Calculated properties

Measurements on unstrained Ge (4-layer polytype, P63/mmc) find a highest zone-centre phonon of 299 cm⁻¹ (powder, Raman). DFT-PBE predicts that lonsdaleite germanium (+3% shear, axes [1-100] and [0001]) (remark: without LO-TO splitting) has a highest optical phonon frequency at Γ of 282 cm⁻¹.

DFT-PBE predicts that NbRu (P4/mmm) (+0.5% uniaxial strain along [110]) (remark: without LO-TO splitting) has a highest optical phonon frequency at Γ of 146 cm⁻¹.